Computed values

TaW3C (space group P4/nmm), no spin; DFT-r2SCAN; atomic volume: 14.1 Å³/atom
Sr<sub>3</sub>Mg<sub>2</sub>Zn<sub>4</sub>Ga<sub>6</sub> intermetallic (space group I4/mmm); DFT-r2SCAN; formation energy from the elements: -0.40 eV/atom
LuAgCu4S4 (space group Pc); DFT-HSE06; calculated electronic band gap: 2.10 eV
1:2 ordered perovskite barium magnesium tantalate, ISPIN = 1; DFT-r2SCAN; atomic volume: 13.7 Å³/atom; vs expt.: Ba3MgTa2O9 (P-3m1): volume 13.65 Å³/atom (diffraction)
HgTi4TaF4 (space group R3m); r²SCAN+rVV10; formation energy from the elements: -1.95 eV/atom
thallium nickel chloride (TlNiCl<sub>3</sub>) (space group Pm-3m); r²SCAN+U+rVV10; largest local moment: 1.63 Bohr magnetons; saturation magnetic polarisation J<sub>s</sub>: 0.00 T; energetic preference for ferromagnetism over the lowest-lying alternative ordering: -139 meV per magnetic atom
Tl3GaF6 (space group R-3); r²SCAN+rVV10; net magnetic moment μ: 0.00 μB/atom
NaCaSbO<sub>4</sub> (space group P2<sub>1</sub>); DFT-r2SCAN; atomic volume: 13.0 Å³/atom